Calculated properties

1. hexagonal Gd2O3 (P-3m1), biaxially strained by +1% in the (10-10) plane: DFT-HSE06 largest atomic spin magnetic moment 6.844 μ_B
2. tetragonal MnIr5Al4 (P4/mmm): OFR2 density of electronic states g(E) within roughly 0.2 eV on either side of the Fermi level 0.227 states/eV per atom, spin polarization near EF 54.27 %, largest atomic spin magnetic moment 3.732 μ_B
3. Y2ScIrAl3Sn2 (Amm2), on the lattice of Y2ScIrGa3Sn2: vdW-DF density of electronic states g(E) within roughly 0.2 eV on either side of the Fermi level 0.284 states/eV per atom
4. GaIn4AsP4 (R3m): PET-OMat-S (machine-learned potential) incompressibility 59 GPa
5. tetragonal AgBiSiSe4 (I-4): r2SCAN-L mh* (harmonic average over directions) 0.513 m0
6. monoclinic CuGeF4 (C2/c): PBEsol+DMFT maximum PM-phase persistent d-shell moment 0.973 μ_B, maximum short-time (τ = 0) d-shell moment 0.991 μ_B
7. hexagonal La2YScO6 (P-6m2): DFT-HSE06 formation enthalpy -3.40 eV per atom
8. ZrTe (P-6m2), +1.5% uniaxial strain along [1-100]: PET-MAD-S 1.6 (machine-learned potential) cell volume per atom 24.6 Å³/atom; vs lab value: unstrained ZrTe (P-6m2): volume 23.63 Å³/atom (diffraction)
9. RuInF6 (R-3m): optPBE-vdW (remark: not the ground state) cell volume per atom 15.7 Å³/atom
10. BaCuBiS3 (P21/m): MACE-MPA-0 (machine-learned potential) formation enthalpy -0.93 eV per atom
11. tetragonal Ta3Ru (P4/mmm), biaxially strained by +1.5% in the (001) plane: DFT-PBEsol cell volume per atom 16.8 Å³/atom
12. MnCo2Al3 (I4/mmm): DFT (LDA) formation enthalpy -0.50 eV per atom
13. hexagonal Nb3Se4 (P63/m): DFT-PBEsol incompressibility 85 GPa
14. monoclinic Mo5Re (C2/m): DFT-r2SCAN cell volume per atom 15.5 Å³/atom
15. monoclinic ZrCrNi4Te6 (Pm), with the lattice vectors of ZrTiNi4Te6: r2SCAN+rVV10 (remark: doubtful) total magnetic moment per atom 0.04 μB/atom
16. tetragonal Mn2IrZn2PtAl2 (P-4m2): SevenNet-0 (machine-learned potential) (remark: doubtful: it relaxed to a cell whose proportions differ from the given one's by over 8%; without LO-TO splitting) highest-frequency Γ mode without LO–TO splitting 306 1/cm
17. tetragonal Ba3SnS4 (P4/mmm): DFT-PBEsol conduction-band effective mass 0.21 m0
18. massicot (PbO), +0.8% axial strain in the [001] direction: HSE06+D3 calculated band gap Eg 3.05 eV; vs lab value: unstrained PbO (massicot (β), Pbcm): band gap 2.8 eV (approximate value)
19. Cd5HgO6 (C2/m): DFT-PBEsol power reflection coefficient at 589 nm 24.05 %, real part of the complex refractive index at 589 nm 2.766, extinction coefficient k at 589 nm 0.621, real part of the complex refractive index at 193 nm 1.793, extinction coefficient k at 193 nm 1.274
20. tetragonal Lu2MoO6 (I-42m): DFT-HSE06 second-order elastic constant C33 229.4 GPa, second-order elastic constant C44 42.03 GPa, Poisson's ratio (Hill) 0.340, polycrystalline longitudinal sound velocity 5.282 km s⁻¹, vt (polycrystal) 2.603 km s⁻¹, ΘD (elastic) 363.7 K
21. monoclinic Ag2Al2S3Te (C2): PET-MAD-S 1.6 (machine-learned potential) incompressibility 56 GPa
22. CrTe2 (Pnnm), -1% biaxial strain in the (001) plane: DFT-HSE06 (remark: not the ground state) largest atomic spin magnetic moment 3.021 μ_B
23. tetragonal FeNb2Ga2 (P4/mbm): PET-OMat-S (machine-learned potential) lowest zone-center optical phonon frequency (negative if imaginary) -55.11 1/cm
24. Pd2Ge (P4/nmm), +2.4% biaxial strain in the (001) plane: DFT-r2SCAN strain perpendicular to the (001) plane -1.960 %
25. Al7P3As3Sb (Imm2): DFT-HSE06 calculated band gap Eg 1.44 eV
26. trigonal TaW2SnS8 (P3m1), +3% uniaxial deformation along [11-20], cell otherwise fixed: rev-vdW-DF2 density of electronic states g(E) within roughly 0.4 eV on either side of the Fermi level 0.230 states/eV per atom, strain energy per atom 9.613 meV per atom, uniaxial normal stress (compression negative) 5.345 GPa
27. orthorhombic CaGaNO (Pca21): DFT-r2SCAN calculated band gap Eg 2.25 eV
28. TiGeSe4O12 (P-1): sX-LDA calculated lowest direct band-gap energy E_dir 4.477 eV
29. monoclinic MnAu6Ag2 (C2/m), (100) biaxial strain, ε∥ = +2.4%, ε⊥ = 0: DFT-r2SCAN density of electronic states g(E) within roughly 0.2 eV on either side of the Fermi level 0.285 states/eV per atom, spin polarization near EF 2.33 %, largest atomic spin magnetic moment 4.471 μ_B, strain energy per atom 16.60 meV per atom, mean in-plane stress (negative in compression) 5.976 GPa
30. L12 VPd3, +4.5% axial strain in the [001] direction: DFT-PBEsol total magnetic moment per atom 0.31 μB/atom
31. triclinic C14H16N2Te6 (P-1), at p = 4 GPa: r2SCAN+D3(BJ) unit-cell parameter a 4.359 angstrom, lattice parameter b 10.03 angstrom, c-axis lattice parameter 10.06 angstrom, density 3.783 g/cm³, mean NN distance 1.295 angstrom, d_avg (Te site to first-shell neighbours) 2.087 angstrom
32. tetragonal SrMg2Ag4 (I4/mmm), +3% axial strain in the [110] direction: DFT-HSE06 (remark: doubtful) density of electronic states g(E) within roughly 0.2 eV on either side of the Fermi level 0.222 states/eV per atom